With mBEEF, we obtain for ScHf$_3$C$_2$Se$_2$ in P3m1, No. 156 a mean atomic volume of 16 Å³/atom.

With PBEsol, we obtain for Hf$_2$Zr$_6$ON in P4/mmm, No. 123 (P4/mmm order with 67% unlike pairs) a mean atomic volume of 18 Å³/atom.

In experiments on C14H16Ag2N6O8 (P-1) at ambient pressure, the volume is 10.18 Å³/atom (153 K, diffraction). With r²SCAN+D3(BJ), we obtain for C$_{14}$H$_{16}$Ag$_2$N$_6$O$_8$ in P$\bar{1}$, No. 2 (at 2 GPa) a mean atomic volume of 9 Å³/atom.

With HSE06, we obtain for Li$_4$MnPd$_5$ in P4/mmm, No. 123 (remark: not the ground state) a mean atomic volume of 14 Å³/atom.

With rev-vdW-DF2, we obtain for PtTa$_2$S$_4$Se$_2$ in C2/m, No. 12 (at 6 GPa) a mean atomic volume of 18 Å³/atom.

Calculations on Ba3Fe3Si2TaO14 in P321 (spins parallel) with SOGGA (remark: doubtful: the cell isn't fully relaxed) yield a mean atomic volume of 14 Å³/atom.

Experimentally, unstrained ZnTa2O6 (Pbcn) has a volume of 11.32 Å³/atom (diffraction). Calculations on ZnTa$_2$O$_6$ in P4$_2$/mnm, No. 136 (+0.5% biaxial strain in the (100) plane) with r²SCAN yield a mean atomic volume of 12 Å³/atom.

Calculations on C$_4$Cl$_6$ in C2/m, No. 12 with rVV10 yield a mean atomic volume of 24 Å³/atom.

Calculations on KAgPtF$_6$ in P312, No. 149 with OFR2 yield a mean atomic volume of 17 Å³/atom.

Calculations on Pd$_3$Cu$_7$ in C2/m, No. 12 (-1.2% uniaxial strain along [001]) with MACE-MPA-0 (machine-learned potential) yield a mean atomic volume of 13 Å³/atom.

With r²SCAN, we obtain for IrMn3Ag2 in Pm (-2% biaxial strain in the (001) plane) a mean atomic volume of 15 Å³/atom.

Experimentally, unstrained S (P21/c) has a volume of 24.30 Å³/atom (diffraction). Calculations on S in P2$_1$/c, No. 14 (-1.2% biaxial strain in the (100) plane) with rev-vdW-DF2 yield a mean atomic volume of 24 Å³/atom.

Calculations on Ag2BeSe4Sn in I-42m (+1% biaxial strain parallel to (001)) with PET-MAD-S 1.6 (machine-learned potential) yield a mean atomic volume of 25 Å³/atom.

Measurements on unstrained ScCuO2 (R-3m) find a volume of 12.75 Å³/atom (diffraction). With HSE06, we obtain for 3R-ScCuO$_2$ (+1.5% biaxial strain in the (11-20) plane) a mean atomic volume of 13 Å³/atom.

With PBEsol, we obtain for ZrCoGa$_2$ in Cmcm, No. 63 a mean atomic volume of 15 Å³/atom.

With PBEsol, we obtain for MgSn$_2$PbTe$_4$ in P2/m, No. 10 a mean atomic volume of 31 Å³/atom.

Calculations on Mn$_2$Ir in C2/m, No. 12 (at 6 GPa) with PBEsol yield a mean atomic volume of 11 Å³/atom.

Calculations on Mg$_4$Se$_2$I$_3$Br in Cm, No. 8 with rVV10 yield a mean atomic volume of 28 Å³/atom.

Calculations on Co4PdNi in P-6m2 with HSE06 yield a mean atomic volume of 13 Å³/atom.

Calculations on Ta$_4$SnC$_2$Se in P$\bar{6}$m2, No. 187 with PBEsol yield a mean atomic volume of 15 Å³/atom.

Calculations on WPt$_5$ in P4/mmm, No. 123 with TM yield a mean atomic volume of 15 Å³/atom.

Calculations on YSi3 in Cmcm (at 2 GPa) with r²SCAN yield a mean atomic volume of 19 Å³/atom.

Calculations on Ni$_2$Cu$_4$Al in R3m, No. 160 with EAM (force field) yield a mean atomic volume of 12 Å³/atom.

With PET-OMAD-S (machine-learned potential), we obtain for BeHg$_4$S$_5$ in P3m1, No. 156 a mean atomic volume of 23 Å³/atom.